formula & symmetry & case & method & remark & volume [Å³ per atom] & experiment \\
\hline
PtS & P42/mmc & at 3 GPa & GFN1-xTB (tight binding) & doubtful: it relaxed to a cell whose proportions differ from the given one's by over 8% & 18.2 & PtS (P42/mmc) at ambient pressure: volume = 18.36 Å³/atom (diffraction) \\